Computed values

Formula; Space group; System; Method; Remark; Result; experimental value
ordered Cd0.75Zn0.25S; P-43m, no. 215; (001) in-plane biaxial strain of -0.5%; PET-OMat-S (machine-learned potential); -; lowest optical phonon at the zone centre (negative if imaginary) 55.77 cm⁻¹; -
SiC; P-6m2; +2% uniaxial strain along [1-100]; GW (G0W0@PBEsol); -; calculated band gap 2.4 eV; unstrained SiC (2H, P63mc): band gap = 3.33 eV (indirect)
CsVBr3; P6_3/mmc, no. 194; (10-10) in-plane biaxial strain of +4.5%; SevenNet-l3i5 (machine-learned potential); not the ground state; "energy relative to the unstrained cell 9.592 meV/atom; mean in-plane stress, positive in tension 0.953 GPa"; -
cubic CdSe; F-43m, no. 216; -; DFT-PBE; -; volume 30 Å³ per atom; CdSe (P63mc): volume = 28.05 Å³/atom (diffraction)